First-principles data

Q: What does HSE06+BSE give for CsSrCO3F (P-6m2) (-3% biaxial strain in the (11-20) plane, other dimensions held)?
A: The binding energy of the lowest direct exciton is 1.962 eV and the refractive index at 589 nm with excitons is 1.714.

Task: estimate the HSE06+BSE result for PbMgF4 (Cmcm).
Answer: binding energy of the lowest direct exciton 0.873 eV, energy of the lowest bright exciton 5.735 eV and refractive index at 589 nm with excitons 1.823

Q: What does G0W0+BSE give for MgGaF5 (C2/c) (-3.6% biaxial strain in the (100) plane, other dimensions held)?
A: The binding energy of the lowest direct exciton is 1.935 eV, the energy of the lowest bright exciton is 9.280 eV and the refractive index at 589 nm with excitons is 1.413.

Q: What does G0W0+BSE give for Ca₃HfZrO₇ (I4mm) (in the Ca₃HfTiO₇ lattice)?
A: The binding energy of the lowest direct exciton is 0.560 eV and the refractive index at 589 nm with excitons is 1.968.

Task: estimate the G0W0+BSE result for β-lithium phosphate (Pmn2₁) (-2% uniaxial strain parallel to [100]).
Answer: binding energy of the lowest direct exciton 1.325 eV and refractive index at 589 nm with excitons 1.607
When unstrained Li3PO4 (Pmn21) is measured, the refractive index is 1.557 (at 589 nm, middle principal value, optical mineralogy).

Q: What does HSE06+BSE give for WMoO6 (R3m) (-1% biaxial strain in the (0001) plane)?
A: The binding energy of the lowest direct exciton is 0.559 eV and the refractive index at 589 nm with excitons is 2.429.

Task: estimate the G0W0+BSE result for CdNi₂Br₆ (P3̄1m).
Answer: binding energy of the lowest direct exciton 3.140 eV and energy of the lowest bright exciton 4.784 eV

Q: What does G0W0+BSE give for VS2H (R3m) (+3% uniaxial strain along [1-100], other dimensions held)?
A: The binding energy of the lowest direct exciton is 0.144 eV and the refractive index at 589 nm with excitons is 3.998.